Simulation summary

## MnTiF6 [R-3]
AM05 results
total magnetic moment per atom: 0.62 Bohr magnetons per atom

## Zr2CoRh [P4/mmm]
PBEsol+SOC results
total magnetic moment per atom: 0.26 Bohr magnetons per atom

## B2 TiCo [Pm-3m]
DFT (LDA) results
total magnetic moment per atom: 0.06 Bohr magnetons per atom

## TiVNb2O8 [Immm]
SCAN results
total magnetic moment per atom: 0.24 Bohr magnetons per atom

## VRuPtAu [Pmmm], +3% biaxial strain in the (100) plane, other dimensions held
DFT-PBEsol results
total magnetic moment per atom: 0.10 Bohr magnetons per atom

## TbY2Si6 [R-3m]
DFT-HSE06 results
remark: not the ground state
total magnetic moment per atom: 0.67 Bohr magnetons per atom

## MnIr3 [P2/m]
DFT-HSE06 results
total magnetic moment per atom: 0.00 Bohr magnetons per atom

## MnZn3Te4 [P-42m], +1.6% biaxial strain in the (110) plane
WC results
total magnetic moment per atom: 0.00 Bohr magnetons per atom

## AgCuF6 [P312], +2.4% shear strain between [11-20] and [1-100]
DFT-HSE06 results
total magnetic moment per atom: 0.00 Bohr magnetons per atom

## 1T-VTe2, +6.75% shear strain between [1-100] and [11-20]
TM results
total magnetic moment per atom: 0.41 Bohr magnetons per atom

## Cr5NiPt2N2 [I4/mmm]
rev-vdW-DF2 results
remark: doubtful
total magnetic moment per atom: 0.43 Bohr magnetons per atom

## Ti3Rh2CoAl3 [P-62m]
PBEsol+SOC results
total magnetic moment per atom: 0.05 Bohr magnetons per atom

## CrAl3 [I4/mmm]
r²SCAN+SOC results
remark: not the ground state
total magnetic moment per atom: 0.53 Bohr magnetons per atom

## GdFe2Si2 [I4/mmm], on the lattice of LaFe2Si2
LDA (VWN) results
total magnetic moment per atom: 1.40 Bohr magnetons per atom

## Mn3Pd [Pm-3m]
rMS-RPBEl results
total magnetic moment per atom: 0.82 Bohr magnetons per atom

## Heusler MnRh2Ge [Fm-3m]
optB86b-vdW results
total magnetic moment per atom: 1.16 Bohr magnetons per atom
expt.: saturation moment per atom = 1.155 μB (saturation magnetisation)

## TiVTa2O8 [Imm2]
WC results
total magnetic moment per atom: 0.25 Bohr magnetons per atom

## BaMn2PAs [I4mm]
DFT-r2SCAN results
total magnetic moment per atom: 0.94 Bohr magnetons per atom

## Co5As [Cmmm]
DFT-HSE06 results
remark: doubtful: the cell isn't fully relaxed
total magnetic moment per atom: 1.70 Bohr magnetons per atom

## NdInOSe2 [P4/nmm], at 1.5 GPa
BEEF-vdW results
total magnetic moment per atom: 0.60 Bohr magnetons per atom

## Fe4CoGa [P4/mmm]
DFT-PBEsol results
total magnetic moment per atom: 1.71 Bohr magnetons per atom

## Mn2PtGe [P4/mmm]
DFT-HSE06 results
total magnetic moment per atom: 2.14 Bohr magnetons per atom

## La6MnZnN2 [I4/mmm], -2.4% biaxial strain in the (110) plane
DFT-r2SCAN results
total magnetic moment per atom: 0.25 Bohr magnetons per atom

## MnCoZn4 [P4/mmm], -1% uniaxial strain along [100]
DFT (LDA) results
total magnetic moment per atom: 0.41 Bohr magnetons per atom